Simulation summary

* rhombohedral PbSnSTe [R3m, no. 160]: revPBE calculated smallest direct gap 0.304 eV
* tetragonal HfO2, +1.5% biaxial (001) strain at constant perpendicular cell length: rVV10 calculated smallest direct gap 4.515 eV; vs measured: unstrained HfO2 (phase not stated): smallest direct gap = 5.9 eV
* Ba2BiTaO6 [R-3], -2% biaxial strain in the (0001) plane: PBE0@PBE calculated smallest direct gap 4.499 eV; vs measured: Ba2BiTaO6 (R-3): band gap = 3.2 eV (film, 40 nm, optical absorption)
* trigonal SrAs2O6 [P-31m, no. 162], at 4 GPa: PBE0@PBE calculated smallest direct gap 6.880 eV
* Cd2SeS [P-4m2]: DFT-r2SCAN calculated smallest direct gap 1.249 eV
* cubic CaF2 [Fm-3m, no. 225], +1% uniaxial deformation along [001]: PBE+D3(BJ) calculated smallest direct gap 7.443 eV; vs measured: unstrained CaF2 (fluorite, Fm-3m): smallest direct gap = 11.7 eV (single crystal, Γ15-Γ1 interband transition, above exciton peak, reflection spectra)
* 2H-WSe2: GLLB-SC calculated smallest direct gap 1.914 eV; vs measured: smallest direct gap = 1.73 eV (2H)
* cubic RbHgF3 [Pm-3m, no. 221]: GW (G0W0 from LDA) calculated smallest direct gap 4.915 eV
* CuPt-ordered GaAlAs2 [R3m]: DFT-PBEsol calculated smallest direct gap 0.812 eV
* paraelectric LiNbO3 [R-3c]: DFT-PBEsol calculated smallest direct gap 2.646 eV; vs measured: LiNbO3 (R3c): smallest direct gap = 3.8 eV (single crystal, optical absorption)
* tetragonal LuGe2TaO6 [P4/mmm, no. 123]: DFT-PBEsol (remark: doubtful: the gap is so narrow that the bands may be crossed or inverted) calculated smallest direct gap 0.123 eV
* anatase TiO2, -1% uniaxial deformation along [001]: mBJ calculated smallest direct gap 3.543 eV; vs measured: unstrained TiO2 (anatase, I41/amd): smallest direct gap = 3.5 eV
* tetragonal ordered Hf0.5Ti0.5O2 [I-4m2, no. 119], -1% uniaxial deformation along [001]: GW (G0W0 from PBE) calculated smallest direct gap 4.258 eV
* trigonal ZrSn4S8Se2 [P3m1, no. 156], (0001) in-plane biaxial strain of +1%: PBE+D3(BJ) calculated smallest direct gap 1.087 eV
* trigonal MgZn3S2Se2 [P3m1, no. 156], at 8 GPa: DFT-PBEsol calculated smallest direct gap 2.067 eV
* ZnSiN2 [R3m], at 9 GPa: HSE06@PBE calculated smallest direct gap 2.441 eV